Calculations on RuSrH₈ [I4mm] (spin-paired calculation) with r2SCAN meta-GGA yield a calculated E_g^dir of 3.88 eV.
Calculations on ZnCdNI [Pnma] with HSE06 hybrid DFT yield a calculated E_g^dir of 2.48 eV.
Calculations on Mo₂Cu₂NaCl₉ [P6̄] with r2SCAN meta-GGA yield a calculated E_g^dir of 1.93 eV.
With r2SCAN+U, we obtain for Mn₂CaO₄ [Pbcm] a calculated E_g^dir of 2.26 eV.
With HSE06 hybrid DFT, we obtain for BaAgSb [P63/mmc] a calculated E_g^dir of 1.03 eV.
Calculations on CsK2Au3As2 [R-3m] with HSE06 hybrid DFT yield a calculated E_g^dir of 1.72 eV.
Calculations on Re₃SbS₃ [R3̄] with HSE06 hybrid DFT yield a calculated E_g^dir of 1.25 eV.
Calculations on cesium tetrafluoroaurate [I4/mcm] with r2SCAN meta-GGA yield a calculated E_g^dir of 3.14 eV.
With HSE06 hybrid DFT, we obtain for K₂SiB₆P [R3̄m] a calculated E_g^dir of 3.63 eV.
Calculations on cryolite-type sodium yttrium bromide with DFT (PBE) yield a calculated E_g^dir of 4.26 eV.
Calculations on Ge(OH)2 [P-3m1] with r2SCAN+rVV10 yield a calculated E_g^dir of 2.91 eV.
With r2SCAN meta-GGA, we obtain for RuAgF₆ [R3̄] a calculated E_g^dir of 1.60 eV.
With HSE06 hybrid DFT, we obtain for dichromium pentoxide [C2/m] a calculated E_g^dir of 3.40 eV and a calculated density of 2.89 g/cm³.
With HSE06 hybrid DFT, we obtain for K4HgO3 [C2/m] a calculated E_g^dir of 2.42 eV.
With r2SCAN+U, we obtain for VMnLa₂O₆ [P2₁/c] a calculated E_g^dir of 0.82 eV.
Calculations on HgTlF₃ [Cmcm] with HSE06 hybrid DFT yield a calculated E_g^dir of 3.03 eV.
With HSE06 hybrid DFT, we obtain for Lu₂TlRb₂F₉ [P3̄m1] a calculated E_g^dir of 5.47 eV and a calculated density of 6.01 g/cm³.
With HSEsol, we obtain for TaRbSe₃ [P6₃mc] a calculated E_g^dir of 0.33 eV and a calculated density of 5.82 g/cm³.
With HSE06 hybrid DFT, we obtain for lithium tungstate [C2/c] a calculated E_g^dir of 6.60 eV.
Calculations on Cu2ZnGeSe4 [I-4] with HSEsol yield a calculated E_g^dir of 1.17 eV, a calculated density of 5.66 g/cm³ and a formation energy with respect to competing phases of -13 meV per atom. Experimentally, it has a band gap of 1.38 eV (powder, diffuse reflectance). Experimentally, Cu2ZnGeSe4 (tetragonal) has a density of 5.5 g/cm³ (experimental).
With HSE06 hybrid DFT, we obtain for barium sulfate [Imma] a calculated E_g^dir of 7.25 eV, a calculated density of 4.06 g/cm³ and a formation energy with respect to competing phases of 47 meV per atom. In the lab, BaSO4 (barite, Pnma) shows a density of 4.5 g/cm³ (pure).
With r2SCAN+rVV10, we obtain for Hg₃CsCl₅ [Cmcm] a calculated E_g^dir of 2.28 eV.
With HSE06 hybrid DFT, we obtain for RbPt2Se3 [R-3m] a calculated E_g^dir of 1.68 eV.
With HSE06 hybrid DFT, we obtain for MnNa₂GeS₄ [I4̄] a calculated E_g^dir of 3.26 eV.